Simulation summary

| compound | symmetry | system | measured | method | remark | result |
|---|---|---|---|---|---|---|
| sulvanite copper niobium sulfide | - | using the r²SCAN-relaxed structure | - | CAM-B3LYP | - | calculated band gap 5.41 eV |
| rhombohedral potassium metaborate | R-3c | - | volume 14.37 Å³/atom (diffraction) | r2SCAN0 | - | volume 14.0 Å³/atom |
| cubic MnIrSn | F-43m | - | volume 19.69 Å³/atom (diffraction) | HSE06+D3 | - | volume 18.9 Å³/atom |
| spinel mercury chromium sulfide | - | - | - | HSE06+D3 | D3 may have made this false; the highest of several | LO phonon at Γ 402 cm⁻¹ |
| covellite copper monosulfide | P6_3/mmc | - | volume 17.01 Å³/atom (diffraction) | PBE+D3 | - | volume 16.5 Å³/atom |
| zinc-blende indium(III) phosphide | - | - | C44 46 GPa (single crystal, 298 K) | vdW-DF2 | - | elastic constant C33 71.2 GPa; elastic constant C44 35.8 GPa; elastic constant C66 35.8 GPa |
| rhombohedral Sr3Cr2O8 | R-3m | - | - | RPBE | - | energy of formation -2.36 eV/atom |
| orthorhombic Sr2Si5N8 | Pmn2_1 | - | - | GGA-PBE | - | lattice constant a 5.747 Å; lattice constant b 6.877 Å; lattice constant c 9.403 Å |
| dolomite (calcium magnesium carbonate) | - | - | shear modulus 45 GPa (dolomite, isotropic polycrystalline average), Young's modulus 116.6 GPa (dolomite), Poisson's ratio 0.295 (dolomite), C11 206 GPa (Brillouin scattering), C12 71 GPa (dolomite), C13 57.4 GPa (ultrasonic) | PBE+D3 | - | isotropic shear modulus 45.5 GPa; isotropic Young's modulus 118 GPa; isotropic Poisson's ratio 0.291; elastic constant C11 201 GPa; elastic constant C12 68.3 GPa; elastic constant C13 58.6 GPa |
| orthorhombic zirconium triiodide | Pmmn | - | - | r²SCAN | - | cohesive energy 3.49 eV per atom |
| lacunar spinel GaV4S8 | F-43m | - | - | revPBE | - | isotropic shear modulus 43.0 GPa; isotropic Young's modulus 106 GPa; isotropic Poisson's ratio 0.237; elastic constant C11 114 GPa; elastic constant C12 44.3 GPa; elastic constant C13 44.3 GPa |
| GdRu2 | P63/mmc | - | - | optB86b-vdW | - | volume 17.7 Å³/atom |
| orthorhombic gadolinium monosilicide | Pnma | - | - | revPBE | - | spin moment of Gd 7.05 μB |
| hexagonal BaSn5 | P6/mmm | - | Debye temperature 182.5 K (hexagonal, AlB2-derived variant, single crystal, calorimetric, relaxation heat capacity) | rev-vdW-DF2 | - | longitudinal speed of sound 3.00 km/s; transverse speed of sound 1.56 km/s; Debye temperature 165 K |
| frankdicksonite (barium fluoride) | - | - | formation enthalpy -287.9 kcal/mol (298 K) | RPBE | - | energy of formation -3.79 eV/atom |
| herzenbergite (tin(II) sulfide) | - | - | a = 11.2, b = 3.987, c = 4.334 Å (diffraction, on the paper's own axes) | r²SCAN | - | lattice constant a 11.335 Å; lattice constant b 3.954 Å; lattice constant c 4.557 Å |
| rutile FeF2 | P42/mnm | - | a = 4.679, c = 3.304 Å (rutile) | revPBE+D3 | D3 may have made this false | lattice constant a 4.710 Å; lattice constant c 3.369 Å |
| Th3N4 | R-3m | - | band gap 1.7 eV | vdW-DF2 | - | calculated band gap 1.68 eV |
| fluorite-type lanthanum dihydride | Fm-3m | - | formation enthalpy -49.6 kcal/mol, or -0.717 eV/atom (from dissociation pressures) | GGA-PBE | - | energy of formation -0.63 eV/atom |
| hexagonal CeCo3B2 | P6/mmm | - | a = 5.058 Å (298 K) | HSEsol | - | lattice constant a 5.140 Å; lattice constant c 2.870 Å |
| marshite (copper iodide) | - | - | formation enthalpy -68.2 kJ/mol (298 K) | vdW-DF-cx | - | energy of formation -0.09 eV/atom |
| YNiSb | F-43m | on the r2SCAN structure | - | r2SCANh | - | calculated least direct gap 1.62 eV |
| monoclinic AgAuTe4 | P2/c | - | bulk modulus 41.1 GPa (low-pressure monoclinic P2/c, single crystal, 300 K, high-pressure XRD) | vdW-DF3-opt2 | - | bulk modulus 38 GPa |
| UO2 | Fm-3m | - | - | rVV10 | in its own antiferromagnetic order | net moment 0.00 μB/atom |
| rock-salt thorium monocarbide | Fm-3m | - | - | PBE0 | - | volume 19.2 Å³/atom |
| orthorhombic bismuth oxide iodate | Pca2_1 | structure relaxed with r2SCAN+rVV10 | - | r2SCAN0 | - | calculated least direct gap 4.80 eV |
| cubic Laves phase HoPt2 | - | - | - | vdW-DF2 | - | energy of formation -1.10 eV/atom |
| hexagonal bismuth telluride chloride | P6_3mc | - | a = 4.245, c = 12.399 Å (hexagonal layered low-pressure phase, single crystal, single-crystal XRD) | PBE0 | - | lattice constant a 4.276 Å; lattice constant c 13.688 Å |
| CaGeO3 perovskite | Pnma | - | - | r2SCAN0 | - | elastic constant C33 388 GPa; elastic constant C44 149 GPa; elastic constant C66 163 GPa |
| 2H-WSe2 | P63/mmc | - | smallest direct gap 1.71 eV (2H, 77 K, A exciton transition energy, exciton binding not added) | PBE+D3 | - | calculated least direct gap 1.57 eV |
| orthorhombic Cs2Hg3S4 | Ibam | - | a = 6.278, b = 11.601, c = 14.431 Å (293 K, diffraction, on the paper's own axes) | optB88-vdW | - | lattice constant a 6.325 Å; lattice constant b 11.823 Å; lattice constant c 14.405 Å |
| orthorhombic lithium nickel phosphate | Pnma | - | - | rVV10 | - | energy of formation -1.99 eV/atom |